DFT results

vdW-DF3-opt2 predicts that the (100) surface of HfSnGe2O8 [Cmmm] (9.7 Å film) has a calculated bandgap of 0.88 eV.
GW (G0W0@PBEsol) predicts that monoclinic CaAuBiSe₃ (010) [P2₁/m] (8.1 Å thick film) has a calculated bandgap of 2.12 eV.
mBEEF predicts that trigonal BaPdSbO₆ [P312] has a calculated bandgap of 0.00 eV.
HSE06 predicts that the (11-20) surface of BaLaNO [R3m] (7.5 Å film) has a calculated bandgap of 1.63 eV.
r²SCAN gives a (110) film of Zr3AlN (about 10 Å thick, with In for the outermost Al) a calculated bandgap of 0.00 eV.
HSE06 gives the (010) surface of Si3Ge2Sn [Cm] (4.0 Å film, hydrogen-capped) a calculated bandgap of 2.61 eV.
r²SCAN gives tetragonal CaAuCuGe₂ (100) [I-4m2] (4.2 Å thick film) a calculated bandgap of 0.00 eV.
HSE12s predicts that trigonal Rb₂LiTiCl₆ (10-10) [P-3m1] (6.0 Å thick film) (remark: doubtful: the cells may differ in a second way, such as a distortion that only some of them made, so their differences needn't come from the stated change) has a calculated bandgap of 3.49 eV.
HSE06 gives the (110) surface of Nb5Pd4As4 [I4/m] (22.2 Å film) a calculated bandgap of 0.00 eV.
r2SCAN+rVV10 gives YZr4Ru5 [P4/mmm] a calculated bandgap of 0.00 eV.
rev-vdW-DF2 gives KNaPtAs2 [Cmcm] a calculated bandgap of 0.32 eV.
HISS gives tetragonal V₅Mo₃ (110) [P4/mmm] (4.3 Å thick film) a calculated bandgap of 0.00 eV.
Measurements on bulk NbNi2Sn (Heusler, Fm-3m) find a band gap of 0 eV (a metal, no gap). r2SCAN+rVV10 predicts that full-Heusler NbNi₂Sn (110) (8.7 Å thick film) has a calculated bandgap of 0.00 eV.
Experimentally, BN (hexagonal, P63/mmc) has a band gap of 5.9 eV (monolayer, 298 K, approximate value). HSE06 predicts that a sheet of h-boron nitride [P6₃/mmc] (thickness 1 layer) has a calculated bandgap of 5.62 eV.
HSE06 predicts that monoclinic GeSiC [Cm] has a calculated bandgap of 0.00 eV.
PBEsol predicts that the (11-20) surface of Nb3CrAl2C2 [P3m1] (6.1 Å film) has a calculated bandgap of 0.00 eV.
r²SCAN gives orthorhombic Pt₅PdGe₂Si (010) [Amm2] (5.7 Å thick film) a calculated bandgap of 0.00 eV.
HSE06 gives tetragonal YRh₂Ga₂ (100) [P4/nmm] (6.3 Å thick film) a calculated bandgap of 0.00 eV.
HSE06 predicts that orthorhombic SrHN (010) [Pnma] (3.9 Å thick film) has a calculated bandgap of 2.21 eV.
HSE06 gives the (110) surface of Ag2Cu7 [I4/mmm] (5.8 Å film) a calculated bandgap of 0.00 eV.
Measurements on Zr3Au (Pm-3n) find a band gap of 0 eV (a metal, no gap). PBEsol gives A15 Zr₃Au a calculated bandgap of 0.00 eV.
r2SCAN+D3(BJ)+SOC gives a sheet of LaH2I [P-3m1] (1 layer) a calculated bandgap of 2.58 eV.
HSE06 gives the (101) surface of Tl2PtCl4Br2 [I4/mmm] (5.7 Å film) a calculated bandgap of 2.83 eV.
r²SCAN predicts that trigonal RhAuSn₂ (10-10) [P-3m1] (10.8 Å thick film) has a calculated bandgap of 0.00 eV.
mBEEF gives monoclinic Ti₂Nb₃N₅ [C2/m] a calculated bandgap of 0.00 eV.
DD-r2SCANH predicts that SrAg2TeS [Cmcm] has a calculated bandgap of 1.60 eV.
HISS gives tetragonal Rh₂AgZn₃ (101) [P4/mmm] (11.5 Å thick film) a calculated bandgap of 0.00 eV.
HISS gives monoclinic Sr₂AlGeP (010) [P2₁/m] (4.2 Å thick film) a calculated bandgap of 0.83 eV.
As measured, bulk ZrB12 (Fm-3m) has a band gap of 0 eV (a metal, no gap). optB88-vdW gives the (001) surface of ZrB12 [Fm-3m] (11.0 Å film) a calculated bandgap of 0.00 eV.
HISS predicts that tetragonal Ti₂TaBi (110) [P4/mmm] (9.8 Å thick film) has a calculated bandgap of 0.00 eV.
SG4 predicts that monoclinic Ba₂MgO₃ (001) [C2/c] (12.5 Å thick film) has a calculated bandgap of 2.74 eV.
r2SCAN+rVV10 predicts that LaRuCo2 [R3m] has a calculated bandgap of 0.00 eV.